Calculated properties

- SrAg2S2 (#139): PET-OMAD-S (machine-learned potential) V/N 20 Å³/atom
- ordered FeSi0.25Ge0.75 (#8), spin-polarized, FM: GGA-PBEsol V/N 13 Å³/atom
- Ta2NbRu3 (#123), under an applied pressure of 5 GPa: PET-OMAD-S (machine-learned potential) V/N 15 Å³/atom
- Ti3Co3NiPtAl2 (#8), [010] axis strained uniaxially by -3.6%: MACE-MPA-0 (machine-learned potential) V/N 13 Å³/atom
- α-MoB2 (P6/mmm), +1.5% biaxial strain in the (11-20) plane: r2SCAN+D3(BJ) V/N 9 Å³/atom [observed: unstrained MoB2 (P6/mmm): volume 8.36 Å³/atom (diffraction)]
- SiSe (#36): rev-vdW-DF2 V/N 24 Å³/atom
- LiCa2AgCl6 (R3), +2% biaxial strain in the (0001) plane: AM05 V/N 25 Å³/atom
- Ca3MgS4 (#65): HSE06 V/N 22 Å³/atom